| Crystal | Symmetry | System | observed | Theory | Remark | Result |
|---|---|---|---|---|---|---|
| B₄N₂AsP | #1 | -1% uniaxial strain along [001] | - | PBE | - | near-Fermi-level density of states (DOS, window half-width ≈ 0.2 eV) 0.117 states/eV per atom; E_strained − E_unstrained 0.633 meV/atom; longitudinal stress in uniaxial tension (+) or compression (−) -2.084 GPa |
| Ti4AlN3 | P63/mmc | +2% biaxial strain in the (0001) plane, other dimensions held | - | PBEsol | - | lowest optical-branch frequency at the BZ center (negative for an imaginary mode) 65.85 cm-1 |
| copper indium sulfide | - | nanosheet | - | PBE | - | conduction band minimum below the vacuum level 4.6 eV |
| Cd₅Pb₃Te₈ | #8 | on the lattice of Cd5Hg3Te8 | - | PBE+D3 | - | CBM effective mass 0.30 m_e |
| Mg₃Zn₃SSe₅ | #156 | on the lattice of Cd3Zn3SSe5 | - | HSE06 | - | calculated band gap Eg 2.7 eV |
| α-cristobalite silicon dioxide | - | - | - | non-SCC DFTB (tight binding) | - | energy relative to the C2221 phase -4.64 meV/atom |
| cubic double perovskite Sr₂MnMoO₆ | - | - | Sr2MnMoO6 (P21/c): volume = 12.81 Å³/atom (diffraction) | PBEsol | doubtful | mean atomic volume 11 Å^3/atom |
| cubic zirconium mononitride | - | - | C44 = 138 GPa (rock salt), Poisson's ratio = 0.25, Debye temperature = 515 K (B1, calorimetric, computed per mole of metal atoms, not per mole of all atoms, low-temperature specific heat) | PBE | - | C44 120.2 GPa; ν_VRH 0.248; longitudinal acoustic velocity (polycrystalline average) 7.921 km s⁻¹; S-wave velocity of the polycrystalline material 4.583 km s⁻¹; elastic-constant Debye temperature TD 659.4 K |
| demicheleite-(Br) (bismuth sulfide bromide) | - | +1% biaxial strain in the (010) plane | unstrained BiSBr (Pnma): volume = 26.00 Å³/atom (diffraction) | r²SCAN+D4 | - | mean atomic volume 28 Å^3/atom |
| In₃AlN₄ | #215 | - | - | revPBE | - | mean atomic volume 15 Å^3/atom |
| Ti₂V₂Si₃Ge | #25 | - | - | PBEsol | - | ΔEf -0.4 eV per atom |
| Li₆MgF₈ | #225 | - | - | PBE | - | calculated minimum direct band gap 7.974 eV |
| CdHgSe₂ | #156 | +2.4% uniaxial strain along [1-100], other dimensions held | - | PBE | - | E_strained − E_unstrained 3.016 meV/atom; longitudinal stress in uniaxial tension (+) or compression (−) 1.466 GPa |
| Fe3AlGe | Pm-3m | - | - | PET-OMat-S (machine-learned potential) | - | lowest optical-branch frequency at the BZ center (negative for an imaginary mode) -150.3 cm-1 |
| Li7Mn4IrO12 | C2 | - | - | PBEsol | - | maximum local spin moment 3.068 μB |
| In3GaN4 | P3m1 | +2.4% biaxial strain in the (10-10) plane | - | PBE | - | calculated band gap Eg 0.0 eV |